AlPt7 (Fm-3m), at 6 GPa by MS0 -> atomic volume 14.2 Å3/atom
PdCoY2C (P4/mmm), +1% biaxial strain in the (001) plane by SevenNet-0 (machine-learned potential) -> atomic volume 18.1 Å3/atom
Mg3P2 (C2/m), -2.4% biaxial strain in the (001) plane by SevenNet-0 (machine-learned potential) -> atomic volume 19.6 Å3/atom [experimental value: unstrained Mg3P2 (Pn-3m): volume 20.75 Å³/atom (diffraction)]
Ti3C2As (P63/mmc) by DFT (PBEsol) -> atomic volume 11.9 Å3/atom
Fe6PtPdNi2 (P4mm) by HSE06 hybrid DFT -> atomic volume 12.9 Å3/atom
BiYLa2O4Te2 (Amm2) by SevenNet-l3i5 (machine-learned potential) -> atomic volume 21.5 Å3/atom
PbW3 (Pm-3n) by DFT-LDA -> atomic volume 16.6 Å3/atom
Pd7W (I4/mmm), at 6 GPa by PET-MAD-S 1.6 (machine-learned potential) -> atomic volume 14.5 Å3/atom
UNa4O5 (I4/m), +2.25% uniaxial strain along [001] by DFT (PBEsol) -> atomic volume 13.2 Å3/atom
TiAuAl (P63/mmc), +0.75% biaxial strain in the (10-10) plane by r2SCAN meta-GGA -> atomic volume 16.4 Å3/atom
cobalt digermanide (CoGe2) (Cmce) by HISS -> atomic volume 13.6 Å3/atom
ZrLa2CaO6 (R-3) by MACE-MPA-0 (machine-learned potential) -> atomic volume 15.4 Å3/atom
PdMn (P4/mmm), at 6 GPa by OFR2 (remark: not the ground state) -> atomic volume 14.1 Å3/atom [experimental value: PdMn (P4/mmm) at ambient pressure: volume 14.84 Å³/atom (diffraction)]
In3GaAs4 (I4/mmm), +1.6% biaxial strain in the (001) plane by DFT (PBEsol) -> atomic volume 22.3 Å3/atom
Al2Pt2Lu (P4/nmm) by SevenNet-0 (machine-learned potential) -> atomic volume 18.1 Å3/atom
AuUSb2 (P4/nmm) by SevenNet-0 (machine-learned potential) -> atomic volume 23.9 Å3/atom